DFT results

When c-hafnium(IV) nitride (+3% biaxial strain parallel to (110)) is calculated with rMS-RPBEl, the theoretical bandgap is 1.1 eV. Experiment gives unstrained Hf3N4 (I-43d) a band gap of 1.8 eV (at an unstated temperature, by x-ray absorption and emission). We ran DFT (PBEsol) on hexagonal RbYbSe2 (No. 194) (using the KYbSe2 cell parameters) (remark: doubtful; 4f levels left out) and found that its theoretical bandgap is 1.8 eV. When orthorhombic EuPtAl2 (No. 63) is calculated with PBEsol+SOC, the theoretical bandgap is 0.0 eV. We ran HISS on rhombohedral Sc4PdPt2Ga (No. 166) (uniaxial strain ε = -0.75% along [0001]) and found that its theoretical bandgap is 0.0 eV. We ran DFT (PBEsol) on tetragonal Co4NiAl5 (No. 123) and found that its theoretical bandgap is 0.0 eV. When orthorhombic ordered Hf0.2Ti0.8N (No. 71) (+1% axial strain along [010] at fixed cross-section) is calculated with rev-vdW-DF2, the theoretical bandgap is 0.0 eV. We ran PBEsol+DMFT on PtCoNi2Al4 (Amm2) and found that its theoretical bandgap is 0.0 eV. When rhombohedral Hf2Ti2NbN5 (No. 166) (+2.4% biaxial strain parallel to (0001)) is calculated with GAM, the theoretical bandgap is 0.0 eV. When triclinic KGaBr6 (No. 1) (uniaxial strain ε = -1% along [001]) is calculated with hybrid DFT (HSE06), the theoretical bandgap is 3.4 eV. We ran r²SCAN+rVV10 on graphite (C) (P63/mmc) (+1.5% uniaxial strain along [1-100], other dimensions held) and found that its theoretical bandgap is 0.0 eV. Measurements on unstrained C (graphite, P63/mmc) find a band gap of 0.0 eV (0 K). When monoclinic Hg3PI3 (No. 6) (using the Hg3AsI3 cell parameters) is calculated with HSE12, the theoretical bandgap is 1.6 eV. When U3Si2B2 (I4/mmm) is calculated with DFT (PBEsol), the theoretical bandgap is 0.0 eV. When tetragonal Ru5Au (No. 123) is calculated with DFT (r2SCAN), the theoretical bandgap is 0.0 eV. We ran SCAN on V3B2 (P4/mbm) (+1.6% biaxial strain in the (001) plane, other dimensions held) and found that its theoretical bandgap is 0.0 eV. Measurements on unstrained V3B2 (P4/mbm) find a band gap of 0 eV (metallic, no gap). We ran MN15 on trigonal HgGeTeO6 (No. 149) and found that its theoretical bandgap is 4.3 eV. We ran r²SCAN+rVV10 on orthorhombic AlB2N2As (No. 42) and found that its theoretical bandgap is 1.4 eV. When trigonal ordered NbS0.5Se0.5Te (No. 156) is calculated with HSE06+D3(BJ), the theoretical bandgap is 0.0 eV. When tetragonal CsAgCdS2 (No. 119) is calculated with DFT (r2SCAN), the theoretical bandgap is 1.4 eV. Measurements on CsAgCdS2 (alloy, I4/mmm) find a band gap of 2.42 eV (diffuse reflectance). We ran DFT-LDA on tetragonal HfIrIn5 (No. 123) and found that its theoretical bandgap is 0.0 eV. We ran HISS on trigonal Ba6NiAu (No. 163) and found that its theoretical bandgap is 0.0 eV. When tetragonal Ba2PbSn2O7 (No. 139) (pressure: 10 GPa) is calculated with hybrid DFT (HSE06), the theoretical bandgap is 4.4 eV. We ran hybrid DFT (HSE06) on monoclinic Ni3AgSn3 (No. 8) (using the Ni3CuSn3 cell parameters) and found that its theoretical bandgap is 0.0 eV. When orthorhombic Cs2SnBrCl3I2 (No. 39) is calculated with DFT (r2SCAN), the theoretical bandgap is 1.4 eV. We ran sX-LDA on orthorhombic Al2InAs3 (No. 36) and found that its theoretical bandgap is 1.6 eV. When hexagonal BaS (barium sulphide) (No. 186) is calculated with hybrid DFT (HSE06), the theoretical bandgap is 3.6 eV. As measured, BaS (phase not stated) has a band gap of 3.81 eV (2 K, indirect, X-Γ). When monoclinic Sc2CoGaGe (No. 12) is calculated with hybrid DFT (HSE06), the theoretical bandgap is 0.0 eV. When Al2NAs (Pmma) (on the lattice of Al2NP) is calculated with MN12-SX, the theoretical bandgap is 1.1 eV. We ran DFT (r2SCAN) on trigonal Ti2N2S (No. 164) and found that its theoretical bandgap is 0.0 eV. We ran CAM-B3LYP on hexagonal ScLiO2 (No. 194) and found that its theoretical bandgap is 8.5 eV. We ran HSEsol on GeSn4S2Te3 (I4/mmm) and found that its theoretical bandgap is 0.0 eV. We ran hybrid DFT (HSE06) on tetragonal CuSnSb2 (No. 122) (pressure: 1.5 GPa) and found that its theoretical bandgap is 0.0 eV. When monoclinic ordered CdSnS0.5Te1.25Se0.25 (No. 10) is calculated with hybrid DFT (HSE06), the theoretical bandgap is 0.0 eV.